Calculated properties

[PBE+D3(BJ)] Ti2Re2Se7Te in Pm: mean distance between the titanium site and the 6 closest atoms = 2.544 Å
[PBE] NaBaZrBiO6 in I-4m2: calculated band gap = 1.13 eV
[PBEsol] YAuO₃ in R32, in the YInO₃ lattice: mean distance to the closest neighbouring atom = 2.170 Å, mean distance between the gold site and the 6 closest atoms = 2.213 Å
[PBE+U] LaY3Mn4O12 in P-42m: largest on-site spin moment = 3.950 μ_B
[PBEsol] cubic zirconium nitride (remark: doubtful): Hill shear modulus = 165.1 GPa, second-order elastic constant C11 = 598.1 GPa, Poisson's ratio (Hill) = 0.247, v_L (polycrystal) = 8.125 km s⁻¹, speed of sound (shear waves, polycrystal) = 4.708 km s⁻¹, elastic-constant Debye temperature T_D = 684.7 K; vs experiment: shear modulus 159 GPa (NaCl type), C11 471 GPa (295 K, neutron scattering), Poisson's ratio 0.22 (sound velocity), Debye temperature 515 K (B1, calorimetric, computed per mole of metal atoms, not per mole of all atoms, low-temperature specific heat)
[PBE] YIn2AlO6 in R3: m_h* (harmonic average over directions) = 2.078 m0
[rVV10] 2H graphite (carbon), sheared by +2.25% between the [11̄00] and [112̄0] axes: lowest optical phonon frequency at Γ (imaginary shown as negative) = 40.20 cm^-1
[PBE+U] SbFeO₃ in R3c: mean atomic volume = 13.4 Å3/atom